First-principles data

When Rb2GeH5F [I4mm] (on the lattice of Rb2SiH5F) is calculated with hybrid DFT (HSE06), the C33 is 26.11 GPa, the C44 is 9.17 GPa, the Poisson's ratio (Voigt–Reuss–Hill average) is 0.296, the longitudinal wave speed cL in a polycrystal is 3.119 km/s, the vt (polycrystal) is 1.678 km/s and the Debye temperature from elastic constants is 223.4 K.
We ran DFT (r2SCAN) on cadmoselite (CdSe) (+2.25% shear strain between [11-20] and [0001]) and found that its electron effective mass m* is 0.10 m₀. In experiments on unstrained CdSe (P63mc), the electron mass is 0.13 m_e (at Γ).
We ran DFT (r2SCAN) on Np2Rh2In [P4/mbm] and found that its cell volume per atom is 21.1 Å3/atom.
When rock-salt VN [Fm-3m] is calculated with HSEsol, the DOS within ~0.2 eV of EF is 0.614 states/eV per atom and the avg. Fermi velocity vF is 6.186 10⁵ m/s.
We ran DFT-PBEsol on ScIn2AlN4 [P4/mmm] and found that its electron effective mass m* is 0.15 m₀.
When Ru9Ni [P-6m2] is calculated with DFT (LDA) (remark: doubtful: it includes the strain energy of another functional's geometry), the formation enthalpy is 0.05 eV atom⁻¹.
We ran DFT (LDA) on Cd3SeTe2 [I-4m2] and found that its lowest optical-branch frequency at the BZ center (negative for an imaginary mode) is 18.41 cm^-1.
When VMnFeGa [F-43m] (+1.2% uniaxial strain along [111]) is calculated with rVV10, the DOS within ~0.2 eV of EF is 0.706 states/eV per atom, the avg. Fermi velocity vF is 1.853 10⁵ m/s, the spin polarisation near the Fermi level is -84.62 %, the maximum spin magnetic moment on a single atom is 0.865 μB, the magnetocrystalline anisotropy per atom (positive favours an easy axis over an easy plane) is 0.002 meV/atom and the magnetocrystalline anisotropy constant K (K > 0 for an easy axis) is 0.031 MJ/m³.
When RhCo3Ag3Au [P-4m2] (on the lattice of RhCo3Ag3Cu) is calculated with BEEF-vdW, the reflectance at 589 nm is 67.22 %, the index of refraction at 589 nm is 2.296, the k at 589 nm is 4.141, the index of refraction at 193 nm is 1.101 and the k at 193 nm is 1.528.
We ran hybrid DFT (HSE06) on Na2CuF4 [P21/c] and found that its maximum spin magnetic moment on a single atom is 0.812 μB.
When NbMoCr3C2 [Cm] (+2% uniaxial strain along [001]) is calculated with hybrid DFT (HSE06), the theoretical band-gap energy is 0.00 eV.
We ran DFT-PBEsol on W2TiTa2C5 [R3m] and found that its mass density is 13.29 g cm⁻³, its average nearest-neighbour interatomic distance is 2.181 angstrom, its a-axis lattice constant is 3.093 angstrom, its unit-cell parameter c is 37.91 angstrom and its average nearest-neighbor distance at the 6-coordinate W site is 2.179 angstrom.
We ran rev-vdW-DF2 on 1T-VTe2 [P-3m1] (+0.5% uniaxial strain along [0001]) and found that its cell volume per atom is 24.8 Å3/atom. Experimentally, unstrained VTe2 (C2/m) has a volume of 24.47 Å³/atom (diffraction).
When YAlTa2O8 [I-4] is calculated with hybrid DFT (HSE06), the theoretical smallest direct gap is 5.054 eV.
We ran GW (G0W0@HSE06) on ordered Hf0.75Zr0.25O2 [Amm2] and found that its theoretical band-gap energy is 6.53 eV.
We ran DFT (r2SCAN) on TaAlSi [P21/m] (+0.75% biaxial strain in the (010) plane) and found that its cell volume per atom is 15.5 Å3/atom.